Simulation summary

1. RbCu3O2 in P-3m1: HSE06 theoretical least direct gap 2.82 eV
2. BiGeTe₄ in P3̄m1: HSE06 theoretical least direct gap 0.93 eV
3. MgLa₂O₄ in P4₂/ncm: HSE06 theoretical least direct gap 4.64 eV, theoretical band gap with spin-orbit coupling 4.58 eV
4. Cu2TiTe3 in Pmmn: HSE06 theoretical least direct gap 1.09 eV
5. columbite Nb₂CaO₆: HSE06 theoretical least direct gap 5.42 eV, theoretical band gap with spin-orbit coupling 5.33 eV
6. W₂HfN₄ in Pmc2₁: HSE06 theoretical least direct gap 1.16 eV
7. (NO)F·3HF in Cc: HSE06 theoretical least direct gap 5.70 eV
8. CdNa₄P₂ in R3̄m: HSE06 theoretical least direct gap 1.62 eV
9. Pt₂ZnO₃ in I4̄m2: HSE06 theoretical least direct gap 1.77 eV
10. BaCd2Sb2 in Pnma: r2SCAN theoretical least direct gap 0.64 eV
11. ScSe₂ in C2/m: r2SCAN0 theoretical least direct gap 2.61 eV, density 4.61 g/cm³, energy above competing phases 54 meV/atom
12. Ga2Se5 in Pnn2: HSE06 theoretical least direct gap 1.92 eV, theoretical band gap with spin-orbit coupling 1.90 eV
13. BaSb₂F₁₂ in P1̄: HSE06 theoretical least direct gap 7.38 eV, theoretical band gap with spin-orbit coupling 7.39 eV
14. ZrTaSiBO8 in I-4m2: HSE06 theoretical least direct gap 5.13 eV
15. Ti₂MnNi₅O₁₂ in R3: r2SCANh theoretical least direct gap 2.02 eV, density 5.53 g/cm³, energy above competing phases 24 meV/atom
16. PbSb4Te7 in P-3m1: rev-vdW-DF2 theoretical least direct gap 0.07 eV
17. Cu₄Pb₉Se₉S₂ in C2/m: r2SCAN theoretical least direct gap 0.38 eV
18. AlGaCuF₇ in Cc: HSE06 theoretical least direct gap 3.40 eV, theoretical band gap with spin-orbit coupling 3.37 eV
19. RhSbAs in P2₁/c: r2SCAN theoretical least direct gap 0.50 eV [measured: band gap = 0.4 eV (ceramic, 300 to 500 K, thermal gap, approximate, resistivity vs temperature)]
20. ordered W₀.₁₂₅Mo₀.₈₇₅O₃ in P1: r2SCAN+U theoretical least direct gap 1.97 eV
21. ZrPb₂O₆ in Pbcn: HSE06 theoretical least direct gap 2.32 eV, density 8.45 g/cm³, energy above competing phases 28 meV/atom
22. SiO₂ in P6₁: r2SCAN theoretical least direct gap 6.43 eV [measured: SiO2 (P42/mnm): optical gap = 8.75 eV (single crystal, 290 K, optical absorption threshold)]
23. 4H-SiC in P63mc: HSE06 theoretical least direct gap 4.38 eV [measured: SiC (3C, F-43m): smallest direct gap = 6.0 eV (298 K)]
24. GaCd₂AsS₂ in P3m1: HSE06 theoretical least direct gap 1.49 eV, theoretical band gap with spin-orbit coupling 1.39 eV